Computed values

Within GGA-PBEsol, ordered In0.5Ga1.5NAs [Pm] is found to have a DOS near E_F (about ±0.2 eV) of 0.115 states/eV per atom.

Within GGA-PBEsol, scandium gallium aluminum nitride (Sc2GaAl3N6) [Cm] is found to have an average volume per atom of 9.5 Å³ per atom.

aluminum nitride (AlN) (+2.4% uniaxial strain parallel to [0001]) was studied in GW (G0W0@PBE), where its computed E_g^dir equals 5.628 eV. As measured, unstrained AlN (hexagonal, P63mc) has a band gap of 6.28 eV (0 K).

intermetallic GaZn [P-6m2] (keeping the CdZn lattice) was studied in GGA-PBEsol (remark: without LO-TO splitting), where its highest Γ-point phonon frequency equals 135 1/cm.

Si was studied in HSE06 hybrid DFT, where its computed band gap equals 1.31 eV. In experiments on it, the band gap is 1.11 eV (diamond structure).

CdGePAs [R3m] was studied in GGA-PBEsol, where its unit-cell edge length a equals 4.070 Å, its length of lattice vector c equals 20.18 Å, its density equals 5.006 g/cm3 and its average distance from each atom to its closest neighbor equals 2.447 Å.

iron copper bismuth antimonide (Fe2Cu9Bi2Sb) [Amm2] was studied in GGA-PBE, where its largest single-site spin moment (m_max) equals 2.820 μB.

yttrium scandium indium nitride (YSc4InN6) [Cm] (-4.5% uniaxial strain parallel to [010]) was studied in GGA-PBEsol (remark: doubtful), where its electron effective mass equals 0.34 m_e.

ordered Ba0.5Sr0.5TiO3 [I4mm] was studied in rev-vdW-DF2, where its electron effective mass equals 0.60 m_e.

manganese arsenide (MnAs) [P6_3/mmc] (P63/mmc starting geometry) was studied in GGA-PBEsol, where its DOS near E_F (about ±0.2 eV) equals 0.728 states/eV per atom, its average electron speed at the Fermi level equals 3.376 10⁵ m/s, its degree of spin polarisation around E_F equals -15.87 %, its largest single-site spin moment (m_max) equals 2.410 μB and its energy difference ΔE with respect to the Pnma phase equals 95.28 meV/atom. Measurements on it find an ordered moment of 3.5 μB (NiAs type, powder, for Mn, 130 K, magnetic form factor extrapolated to zero scattering vector, neutron diffraction).

Within GGA-PBEsol, CoNiSi4 [P4/mmm] (-2.4% uniaxial strain along [100]) is found to have an average volume per atom of 12.5 Å³ per atom.

Within GGA-PBE, calcium lead zirconium oxide (CaPbZr2O6) [P4/mmm] is found to have an average volume per atom of 14.4 Å³ per atom.

S [P3121] was studied in SCAN, where its electron effective mass equals 1.33 m_e.

hafnium titanium vanadium nitride (Hf2TiVN4) [Cmmm] (biaxially strained by -1% in the (001) plane) was studied in SCAN (remark: doubtful), where its computed band gap equals 0.00 eV.

Within GGA-PBEsol, calcium zirconium tin oxide (Ca2ZrSnO6) [R3m] is found to have a density of 4.702 g/cm3, an average distance from each atom to its closest neighbor of 2.091 Å, a unit-cell edge length a of 5.720 Å, a length of lattice vector c of 14.44 Å and an avg. NN distance at the Ca site (3 neighbors) of 2.402 Å.

β-quartz SiO2 (under 4 GPa pressure) was studied in GGA-PBE, where its computed E_g^dir equals 5.757 eV. Experimentally, SiO2 (P42/mnm) at ambient pressure has an optical gap of 8.75 eV (single crystal, 290 K, optical absorption threshold).

Within GGA-PBEsol, SmSbTe [P4/nmm] is found to have an average volume per atom of 28.3 Å³ per atom.

Within SevenNet-0 (machine-learned potential), hafnium tantalum molybdenum silicide (HfTaMoSi6) [P2] is found to have an average volume per atom of 14.7 Å³ per atom.

ordered In0.5Ga0.5Se [P-3m1] (biaxially strained by -1.2% in the (0001) plane) was studied in PET-OMAD-S+D3(BJ) (machine-learned potential), where its wavenumber of the lowest-lying optical phonon at the Brillouin zone centre (negative if imaginary) equals 21.49 1/cm.

cubic InN was studied in PBE+D3 (remark: without LO-TO splitting), where its highest Γ-point phonon frequency equals 442 1/cm. Experimentally, InN (F-43m) has a highest zone-centre phonon of 457 cm⁻¹ (film, Raman scattering).

Within r2SCAN meta-GGA, ordered Mg0.5Cd0.5 [Pm-3m] is found to have a DOS near E_F (about ±0.2 eV) of 0.311 states/eV per atom and an average electron speed at the Fermi level of 12.88 10⁵ m/s.

Within GGA-PBEsol, tungsten nitride (WN) [C2/m] is found to have a DOS near E_F (about ±0.2 eV) of 0.200 states/eV per atom, an average electron speed at the Fermi level of 5.861 10⁵ m/s and an energy difference ΔE with respect to the P63mc phase of 134.1 meV/atom.

thallium scandium fluoride (TlScF4) [P4/mmm] was studied in WC, where its electron effective mass equals 0.56 m_e.

Within rigid-ion Morse (force field), ZnTiO3 [Pna21] (+1.5% biaxial strain in the (001) plane) (remark: doubtful) is found to have a wavenumber of the lowest-lying optical phonon at the Brillouin zone centre (negative if imaginary) of 56.83 1/cm.